The P(Po) defect in NaLiPo in P4/nmm, #129 (1/8 substitution) was studied in DFT-LDA, where its theoretical widest DOS gap near the Fermi level E_F equals 1.167 eV and its theoretical highest occupied to lowest unoccupied eigenvalue gap equals 0.000 eV.

Pb6CdSnS8 in P2/m, #10 was studied in HSE, where its theoretical widest DOS gap near the Fermi level E_F equals 0.511 eV and its theoretical highest occupied to lowest unoccupied eigenvalue gap equals 0.511 eV.

Within r²SCAN, the Na(K) defect in K2HfH6 in P-62m, #189 (1/12 substitution) is found to have a theoretical widest DOS gap near the Fermi level E_F of 4.195 eV and a theoretical highest occupied to lowest unoccupied eigenvalue gap of 4.195 eV.

The Mo(Cd) defect in cinnabar-phase cadmium telluride (1/12 substitution) was studied in HSE (remark: doubtful), where its theoretical widest DOS gap near the Fermi level E_F equals 0.373 eV. Experimentally, undoped CdTe (β, F-43m) has a band gap of 1.44 eV (300 K).

Within DFT-LDA, CdZnSSe in P-4m2, #115 is found to have a theoretical widest DOS gap near the Fermi level E_F of 0.754 eV and a theoretical highest occupied to lowest unoccupied eigenvalue gap of 0.754 eV. As measured, Cd0.5Zn0.5S0.5Se0.5 (wurtzite, P63mc) has a band gap of 2.43 eV (film, 300 K, optical transmission).

The neutral H(i) defect in CsLiCdO2 in C2/m, #12 (supercell size: 30 atoms) was studied in mTASK, where its theoretical widest DOS gap near the Fermi level E_F equals 2.451 eV and its theoretical highest occupied to lowest unoccupied eigenvalue gap equals 0.048 eV.

ScBiS2 in P1, #1 was studied in HSE, where its theoretical widest DOS gap near the Fermi level E_F equals 0.854 eV and its theoretical highest occupied to lowest unoccupied eigenvalue gap equals 0.854 eV.

Within GGA-PBEsol, the Ge(Si) defect (site 4 of 4) in Sr5Ca3Si4 in Pm, #6 (1/8 substitution) is found to have a theoretical widest DOS gap near the Fermi level E_F of 0.304 eV and a theoretical highest occupied to lowest unoccupied eigenvalue gap of 0.304 eV.

The Ni(Se) defect (3-fold site) in Bi2Se3O10 in C2/c, #15 (1/6 substitution) was studied in r²SCAN, where its theoretical widest DOS gap near the Fermi level E_F equals 1.959 eV and its theoretical highest occupied to lowest unoccupied eigenvalue gap equals 0.661 eV.

Within vdW-DF3-opt1, Mg2SnSiN4 in I-4, #82 (biaxially strained by -1.5% in the (001) plane) is found to have a theoretical widest DOS gap near the Fermi level E_F of 2.160 eV and a theoretical highest occupied to lowest unoccupied eigenvalue gap of 2.160 eV.

Sr4PbO5 in I4, #79 was studied in DD-r2SCANH, where its theoretical widest DOS gap near the Fermi level E_F equals 4.610 eV and its theoretical highest occupied to lowest unoccupied eigenvalue gap equals 4.610 eV.

The Co(Zn) defect (site 2 of 3) in α-zinc phosphide in P42/nmc, #137 (1/24 substitution) was studied in r2SCANh, where its theoretical widest DOS gap near the Fermi level E_F equals 1.080 eV, its theoretical highest occupied to lowest unoccupied eigenvalue gap equals 1.080 eV, its total spin magnetic moment of the cell equals 3 μB and its largest local spin magnetic moment μ_spin equals 2.352 μB. Measurements on undoped Zn3P2 (P42/nmc) find a band gap of 1.5 eV (300 K, direct).

Within HSE, the neutral V(As) defect (next to 4 Al) in Ga3Al5P4As4 in R3m, #160 (supercell size: 48 atoms) (remark: doubtful) is found to have a theoretical widest DOS gap near the Fermi level E_F of 0.506 eV, a total spin magnetic moment of the cell of 1 μB and a largest local spin magnetic moment μ_spin of 0.070 μB.

Se substituting for Te in ZnTe in P6422 (1 in 12) was studied in HSE, where its theoretical widest DOS gap near the Fermi level E_F equals 1.278 eV and its theoretical highest occupied to lowest unoccupied eigenvalue gap equals 1.278 eV. When undoped ZnTe (F-43m) is measured, the band gap is 2.39 eV (2 K).

The neutral V(Ti) defect in K2TiWN4 in I-4, #82 (supercell size: 40 atoms) was studied in DD-r2SCANH, where its theoretical widest DOS gap near the Fermi level E_F equals 1.516 eV, its theoretical highest occupied to lowest unoccupied eigenvalue gap equals 1.492 eV, its total spin magnetic moment of the cell equals 4 μB and its largest local spin magnetic moment μ_spin equals 0.510 μB.

The Ga(Cu) defect in copper zinc silicon sulfide in Pmn21, #31 (dopant: Ga, 12.5%) was studied in r²SCAN, where its theoretical widest DOS gap near the Fermi level E_F equals 1.502 eV and its theoretical highest occupied to lowest unoccupied eigenvalue gap equals 1.502 eV. In experiments on undoped Cu2ZnSiS4 (orthorhombic wurtz-stannite, Pmn21), the optical gap is 3.25 eV (optical band edge).

Within HSE, the C(N) defect in PNO in P32, #145 (dopant: C, 16.7%) is found to have a theoretical widest DOS gap near the Fermi level E_F of 3.328 eV, a theoretical highest occupied to lowest unoccupied eigenvalue gap of 1.957 eV, a total spin magnetic moment of the cell of 1 μB and a largest local spin magnetic moment μ_spin of 0.421 μB.

The neutral V(O) defect (site 3 of 8) in Ti3SiO8 in Pm, #6 (supercell size: 24 atoms) was studied in GGA-PBEsol, where its theoretical widest DOS gap near the Fermi level E_F equals 1.344 eV and its theoretical highest occupied to lowest unoccupied eigenvalue gap equals 1.224 eV.

Within HSE, the Hf(Sc) defect in Sc2CrSbO8 in Cmmm, #65 (1/8 substitution) (remark: doubtful) is found to have a theoretical widest DOS gap near the Fermi level E_F of 0.893 eV.

The N(Se) defect (next to 2 Pd and 1 Sn) in PdSnSe4 in C2/m, #12 (1/24 substitution) was studied in HSE06+D3(BJ), where its theoretical widest DOS gap near the Fermi level E_F equals 0.215 eV, its theoretical highest occupied to lowest unoccupied eigenvalue gap equals 0.215 eV, its total spin magnetic moment of the cell equals 1 μB and its largest local spin magnetic moment μ_spin equals 0.752 μB.

Within LAK, a neutral O vacancy (site 5 of 6) in Rb3VCO8 in Cm (26-atom cell) is found to have a theoretical widest DOS gap near the Fermi level E_F of 2.875 eV and a theoretical highest occupied to lowest unoccupied eigenvalue gap of 2.875 eV.

VWMoMn in F-43m was studied in PBE0, where its theoretical widest DOS gap near the Fermi level E_F equals 0.528 eV and its theoretical highest occupied to lowest unoccupied eigenvalue gap equals 0.528 eV.

Within HSE06@PBE, SnClI in Pnma, #62 is found to have a theoretical widest DOS gap near the Fermi level E_F of 3.125 eV and a theoretical highest occupied to lowest unoccupied eigenvalue gap of 3.125 eV.

Within HSE, the neutral V(As) defect (site 4 of 5) in GaAl5As5Sb in Pm, #6 (supercell size: 48 atoms) is found to have a theoretical widest DOS gap near the Fermi level E_F of 0.453 eV, a theoretical highest occupied to lowest unoccupied eigenvalue gap of 0.453 eV, a total spin magnetic moment of the cell of 1 μB and a largest local spin magnetic moment μ_spin of 0.082 μB.